DFT results

Nb3Au in Fm-3m
functional: MACE-MPA-0 (machine-learned potential)
ΔHf: 0.08 eV/atom

Sn₂GeSiO₈ in P-1
functional: SevenNet-l3i5+D3(BJ) (machine-learned potential)
ΔHf: -1.92 eV/atom

cadmium dichloride (CdCl₂) in R-3m
functional: PBE+D3(BJ)
ΔHf: -1.20 eV/atom
experiment: formation enthalpy = -392 kJ/mol (trigonal)

Ni₂HfSi₂ in I4/mmm
functional: GGA-PBEsol
ΔHf: -0.83 eV/atom

Mg2CdZnS2O2 in Pm
functional: BLYP
remark: doubtful: it includes the strain energy of another functional's geometry
ΔHf: -1.55 eV/atom

zinc blende SiGe
functional: r²SCAN
remark: doubtful: it includes the strain energy of another functional's geometry
ΔHf: 0.03 eV/atom

Al₃GaSb₂As₂ in Pm
functional: PET-MAD-S 1.6 (machine-learned potential)
ΔHf: -0.38 eV/atom

AlInAsP in Pmn2₁
functional: LDA
ΔHf: -0.37 eV/atom

Al2Ga2PBi2Sb in C2
functional: LAK
remark: doubtful: it includes the strain energy of another functional's geometry
ΔHf: -0.14 eV/atom

platinum dialuminide (PtAl₂) in I4/mcm
functional: GGA-PBE
ΔHf: -0.69 eV/atom
experiment: PtAl2 (Fm-3m): formation enthalpy = -252 kJ/mol, or -0.8706 eV/atom (quoted from the de Boer and Pretorius compilations)

Ca₂GeSn₃O₆ in Cm
functional: LDA
remark: doubtful: it includes the strain energy of another functional's geometry
ΔHf: -2.00 eV/atom

AgCoAs₄ in R-3m
functional: GGA-PBE
ΔHf: 0.09 eV/atom

Al₄Sc₂LuLaO₁₂ in C2/m
functional: optB88-vdW
remark: doubtful: it includes the strain energy of another functional's geometry
ΔHf: -3.53 eV/atom

Al₅Cu₃Au₂ in C2/m
functional: PW91
remark: doubtful: it includes the strain energy of another functional's geometry
ΔHf: -0.27 eV/atom

GST225 (Ge₂Sb₂Te₅) in Cm
functional: MACE-MPA-0 (machine-learned potential)
ΔHf: -0.10 eV/atom
experiment: Ge2Sb2Te5 (layered tetradymite-like, P-3m1): formation enthalpy = -96.16 kJ/mol (298 K, silver-saturated, extrapolated from 455-505 K, EMF of galvanic cells)

In3Al4GaAs8 in Amm2
functional: PET-OMAD-S (machine-learned potential)
ΔHf: -0.32 eV/atom

tantalum(V) oxide (Ta₂O₅) in Pmmn
functional: SevenNet-l3i5 (machine-learned potential)
ΔHf: -2.84 eV/atom
experiment: Ta2O5 (β, orthorhombic): formation enthalpy = -2047.3 kJ/mol

MgCdGe2O6 in R3
functional: RPBE
ΔHf: -1.59 eV/atom

Ru₂SrAs₂ in I4/mmm
functional: GGA-PBE
remark: doubtful: it includes the strain energy of another functional's geometry
ΔHf: -0.60 eV/atom

Cu₂Mg in Fd-3m
functional: r²SCAN
remark: doubtful: it includes the strain energy of another functional's geometry
ΔHf: -0.11 eV/atom
experiment: formation enthalpy = -35.1 kJ/mol (cubic, 298 K)

TiHfN₂Cl₂ in P2₁/m
functional: optB88-vdW
ΔHf: -2.02 eV/atom

ReBa₂NaO₆ in Fm-3m
functional: MACE-MPA-0 (machine-learned potential)
ΔHf: -2.42 eV/atom

Lu6TaNbO14 in C2/m
functional: RPBE
remark: doubtful: it includes the strain energy of another functional's geometry
ΔHf: -3.17 eV/atom

Th₄AsP₃ in Im-3m
functional: r²SCAN
ΔHf: -1.29 eV/atom

NbTaYLaO₈ in P2
functional: MACE-MPA-0 (machine-learned potential)
ΔHf: -3.34 eV/atom

HfGe₂N₄ in R3m
functional: GGA-PBE
remark: doubtful: it includes the strain energy of another functional's geometry
ΔHf: -0.46 eV/atom

Ga₂AlIn₂As₅ in P1
functional: TPSS
remark: doubtful: it includes the strain energy of another functional's geometry
ΔHf: -0.30 eV/atom

Ga₃InO₆ in R3
functional: r2SCAN+D4
remark: doubtful: it includes the strain energy of another functional's geometry
ΔHf: -2.03 eV/atom

LiNa₂N₃C₃O₃ in Cm
functional: MACE-MPA-0+D3(BJ) (machine-learned potential)
ΔHf: -1.12 eV/atom

CdMnCl4 in C2/m, sheet, 1 layer
functional: LDA
ΔHf: -1.22 eV/atom

Rb2SnF6 in P-3m1
functional: GGA-PBEsol
remark: doubtful: it includes the strain energy of another functional's geometry
ΔHf: -2.78 eV/atom

Ga₂InAlSbAs₃ in Pm
functional: PET-MAD-S 1.6 (machine-learned potential)
ΔHf: -0.39 eV/atom